Simulation summary

Task: estimate the r2SCANh result for orthorhombic Li3MgZn2As3 (space group Imm2, No. 44).
Answer: mean atomic volume 17.9 A^3/atom

Task: estimate the DFT (r2SCAN) result for KTlAlF5 (space group Amm2).
Answer: mean atomic volume 17.0 A^3/atom

Task: estimate the DFT (r2SCAN) result for trigonal CsP2N3F2 (space group P31m, No. 157).
Answer: mean atomic volume 15.9 A^3/atom

Q: What does r2SCAN+U+rVV10 give for triclinic molybdenum(V) chloride (space group P-1, No. 2)?
A: The mean atomic volume is 24.9 A^3/atom.
In the lab, MoCl5 (C2/m) shows a volume of 25.90 Å³/atom (diffraction).

Task: estimate the DFT (r2SCAN) result for Zr2P2TeS (space group P4mm) (no spin).
Answer: mean atomic volume 20.6 A^3/atom

Q: What does r2SCAN+D4 give for AsO2Cl3 (space group P-1)?
A: The mean atomic volume is 21.9 A^3/atom.

Q: What does DFT (r2SCAN) give for monoclinic Al(HF2)F2 (space group C2/m, No. 12)?
A: The mean atomic volume is 10.8 A^3/atom.

Task: estimate the DFT (r2SCAN) result for tetragonal CaOsSi (space group P4/nmm, No. 129).
Answer: mean atomic volume 20.2 A^3/atom

Task: estimate the r2SCAN+rVV10 result for scheelite-type holmium lithium fluoride.
Answer: mean atomic volume 11.5 A^3/atom

Q: What does DFT (r2SCAN) give for LiWF5 (space group P4/n)?
A: The mean atomic volume is 13.6 A^3/atom.

Q: What does DFT-PBEsol give for FeCr2Se5 (space group Cmcm)?
A: The mean atomic volume is 18.9 A^3/atom.

Task: estimate the hybrid DFT (HSE06) result for cubic Rb2TlInF6 (space group Fm-3m, No. 225).
Answer: mean atomic volume 21.0 A^3/atom

Task: estimate the DFT (r2SCAN) result for trigonal Fe3CoSi2 (space group P-3m1, No. 164).
Answer: mean atomic volume 10.6 A^3/atom

Q: What does HSE06+D3 give for monoclinic ZnSbO2F (space group P2_1, No. 4)?
A: The mean atomic volume is 15.4 A^3/atom.

Q: What does DFT (r2SCAN) give for K2RhHfO6 (space group Fm-3m)?
A: The mean atomic volume is 12.7 A^3/atom.

Q: What does DFT-PBEsol give for orthorhombic Co3NiBeB3 (space group Pmc2_1, No. 26)?
A: The mean atomic volume is 7.8 A^3/atom.

Q: What does DFT (r2SCAN) give for trigonal RbAu3Se2 (space group P-3m1, No. 164)?
A: The mean atomic volume is 29.7 A^3/atom.
In the lab, it shows a volume of 28.17 Å³/atom (diffraction).

Q: What does DFT (r2SCAN) give for orthorhombic barium thorium oxide (space group Pnma, No. 62)?
A: The mean atomic volume is 17.4 A^3/atom.
Measurements on BaThO3 (Pm-3m) find a volume of 17.98 Å³/atom (diffraction).

Task: estimate the DFT-PBEsol result for hexagonal LaGaAl (space group P-6m2, No. 187).
Answer: mean atomic volume 23.8 A^3/atom

Task: estimate the DFT (r2SCAN) result for trigonal Cs2Sr2U2O9 (space group P-3m1, No. 164).
Answer: mean atomic volume 17.5 A^3/atom

Task: estimate the r2SCAN+U result for monoclinic Cr2Nb4O13 (space group Cm, No. 8).
Answer: mean atomic volume 13.1 A^3/atom

Task: estimate the DFT (r2SCAN) result for NaLiSi3O7 (space group Pca21).
Answer: mean atomic volume 12.7 A^3/atom

Q: What does DFT (r2SCAN) give for U9C3P2S4 (space group P31m)?
A: The mean atomic volume is 20.1 A^3/atom.

Task: estimate the r2SCAN+rVV10 result for La2CI2 (space group P-3m1).
Answer: mean atomic volume 31.6 A^3/atom

Q: What does r2SCAN+D4 give for rhombohedral PH2Cl2 (space group R3m, No. 160)?
A: The mean atomic volume is 20.8 A^3/atom.

Q: What does DFT (r2SCAN) give for Ca3AgAu2P3 (space group P63/mmc)?
A: The mean atomic volume is 20.8 A^3/atom.

Q: What does DFT-PBE give for cubic MgHfH6 (space group Pm-3, No. 200)?
A: The mean atomic volume is 6.8 A^3/atom.

Task: estimate the DFT (r2SCAN) result for triclinic LiV3S6 (space group P-1, No. 2).
Answer: mean atomic volume 17.9 A^3/atom

Task: estimate the r2SCAN+U result for orthorhombic CuVO3 (space group Cmcm, No. 63).
Answer: mean atomic volume 13.7 A^3/atom

Q: What does DFT (r2SCAN) give for orthorhombic Lu2MnPt2 (space group Cmmm, No. 65)?
A: The mean atomic volume is 21.2 A^3/atom.

Task: estimate the r2SCAN+rVV10 result for orthorhombic RbLuMnTe3 (space group Cmcm, No. 63).
Answer: mean atomic volume 33.3 A^3/atom

Q: What does DFT (r2SCAN) give for hexagonal Zr6RuCdZn (space group P-6, No. 174)?
A: The mean atomic volume is 20.9 A^3/atom.